{"compound": "monoclinic GaAl3Ir2Zr2", "space_group": "Cm", "system": "(010)-plane biaxial strain: +2%", "method": "PBEsol", "V/N [Å³ per atom]": 17.0}
{"compound": "SrPd2Pb2", "space_group": "P4/nmm", "method": "PET-MAD-S 1.6 (machine-learned potential)", "V/N [Å³ per atom]": 25.3}
{"compound": "tetragonal AgIn2Sb", "space_group": "P4/mmm", "method": "HSE06", "V/N [Å³ per atom]": 24.7}
{"compound": "C2H3AgClN", "space_group": "P21/m", "system": "at 0.5 GPa", "method": "rVV10", "V/N [Å³ per atom]": 13.1}
{"compound": "monoclinic Sn2ZrHfS8", "space_group": "P2/m", "method": "HSE06+D3", "V/N [Å³ per atom]": 23.4}
{"compound": "orthorhombic Ag2O", "space_group": "Imma", "method": "SevenNet-l3i5 (machine-learned potential)", "V/N [Å³ per atom]": 17.3, "expt.": "Ag2O (Pn-3m): volume = 17.98 Å³/atom (diffraction)"}
{"compound": "orthorhombic AgLi2Sr", "space_group": "Cmcm", "method": "SOGGA", "V/N [Å³ per atom]": 25.2}
{"compound": "monoclinic TaSi6CGe6", "space_group": "Cm", "method": "PET-OMAD-S (machine-learned potential)", "V/N [Å³ per atom]": 19.6}
{"compound": "rhombohedral Co6Nb4Ta3", "space_group": "R-3m", "method": "MACE-MPA-0 (machine-learned potential)", "V/N [Å³ per atom]": 14.4}
{"compound": "Te", "space_group": "R-3", "system": "at 2 GPa", "method": "PET-OMAD-S (machine-learned potential)", "V/N [Å³ per atom]": 30.6, "expt.": "Te (P3121) at ambient pressure: volume = 33.99 Å³/atom (diffraction)"}
{"compound": "rhombohedral B3N2As", "space_group": "R32", "method": "GFN1-xTB (tight binding)", "remark": "doubtful: it relaxed to a cell whose proportions differ from the given one's by over 8%", "V/N [Å³ per atom]": 12.0}
{"compound": "orthorhombic VLiPO", "space_group": "Pmma", "method": "PET-OMat-S (machine-learned potential)", "remark": "doubtful: it relaxed to a cell whose proportions differ from the given one's by over 8%", "V/N [Å³ per atom]": 14.2}